Calculated properties

We ran HSE06 on Ca$_2$PtAu$_5$Al$_4$ (Cmmm) (remark: doubtful: the cell and its end members may not have kept one structure) and found that its energy of mixing from CaPt3Al2 and CaAu3Al2 in the P6/mmm structure is 7.963 meV/atom. When strontium aluminate (SrAl$_2$O$_4$) (C2) is calculated with LDA, the computed band gap is 4.2 eV. Measurements on SrAl2O4 (P21) find an optical gap of 6.5 eV (onset of fundamental absorption in VUV spectra). We ran r2SCAN on BaWF$_6$ (R$\bar{3}$m) (remark: doubtful: the gap is so narrow that the bands may be inverted) and found that its electron effective mass is 7.03 electron masses. We ran LDA on MgSnCl6 (R-3) and found that its hole mass (harmonic mean over directions) is 0.951 m_e. We ran PET-MAD-S 1.6 (machine-learned potential) on TaAu (Cmme) (remark: doubtful: it relaxed to a cell whose proportions differ from the given one's by over 8%) and found that its lowest optical phonon at the zone centre (negative if imaginary) is 23.70 cm⁻¹. We ran r2SCAN on TiNiCuAl (F$\bar{4}$3m) and found that its lattice constant a is 5.909 Å, its density is 6.346 g/cm³ and its mean distance to the nearest neighbour is 2.559 Å. When inverse Heusler Mn$_2$CoSi (F$\bar{4}$3m) is calculated with HSE06, the density of states within about 0.2 eV of the Fermi level is 0.130 states/eV per atom, the spin polarisation near the Fermi level is 99.32 % and the largest spin moment on one atom is 3.946 μB. We ran HSE06 on HfVSi2C4 (P3m1) and found that its density of states within about 0.2 eV of the Fermi level is 0.159 states/eV per atom.